Calculated properties

At the rMGGAC level, Y2GeBr2 [R-3m] shows a hole mass (harmonic mean over directions) of 0.869 m_e.
At the r2SCAN meta-GGA level, BaPtAu4 [Cmmm] shows a longest distance from Au to its first shell of neighbours of 3.420 Å.
At the SevenNet-l3i5 (machine-learned potential) level, Ta2ZnAl [I4/mmm] shows a shear modulus (Hill average) of 35.47 GPa, a Young's modulus (Hill average) of 99.45 GPa, an elastic constant C11 of 192.2 GPa, an elastic constant C12 of 167.8 GPa, an elastic constant C13 of 145.8 GPa and an elastic constant C33 of 217.9 GPa.
According to HSE06+BSE, HgPbF6 [R-3] has a binding energy of the lowest direct exciton of 0.818 eV.
According to DFT (PBEsol), Mg4AuIn [I422] has a density of states within about 0.2 eV of the Fermi level of 0.366 states/eV per atom, an elastic constant C11 of 58.37 GPa, an elastic constant C12 of 58.30 GPa, an elastic constant C13 of 45.03 GPa, an elastic constant C33 of 69.45 GPa and an elastic constant C44 of 13.18 GPa.
According to r2SCAN meta-GGA, ordered In0.25Al0.75P [P-4m2] (at 0.5 GPa) has a calculated band gap of 1.9 eV.
At the r2SCAN meta-GGA level, Ti2WCu [Fm-3m] shows an energy of formation of 0.0 eV per atom.
According to r2SCAN+D3(BJ)-ATM, Zn2HgO3 [R-3m] (remark: doubtful) has a hole mass (harmonic mean over directions) of 1.077 m_e.
As measured, unstrained CuSbS2 (Pnma) has a band gap of 1.5 eV (approximate). According to N12-SX, chalcostibite copper antimony disulphide (+2.4% biaxial strain in the (100) plane, other dimensions held) has a calculated band gap of 1.4 eV.
In experiments on NiMoO4 (C2/m), the ordered moment is 1.62 μB (for Ni, 1.5 K, neutron powder diffraction). According to DFT (PBEsol), wolframite-type NiMoO4 [P2/c] (remark: not the ground state) has a largest spin moment on one atom of 1.476 μB.
At the r2SCAN meta-GGA level, Li3Sb [Fm-3m] (+3% biaxial strain in the (001) plane, other dimensions held) shows a mean distance to the nearest neighbour of 2.885 Å, a shortest distance from Sb to its first shell of neighbours of 2.885 Å and a longest distance from Sb to its first shell of neighbours of 2.885 Å.
According to PBEsol+SOC, NdScSi [I4/mmm] has a net moment of 1.3 μB per atom.
According to HSE06 hybrid DFT, CuAuCdSnTe4 [I-4] has a calculated band gap of 0.3 eV.
According to HISS, In2SbSe [P4/mmm] has a calculated band gap of 0.0 eV.
According to DFT (PBEsol), Hf2Nb5VS12 [P1] has a calculated band gap of 0.3 eV.
According to DFT (PBEsol), CaRhSiN [P4/nmm] has an energy of formation of -1.1 eV per atom.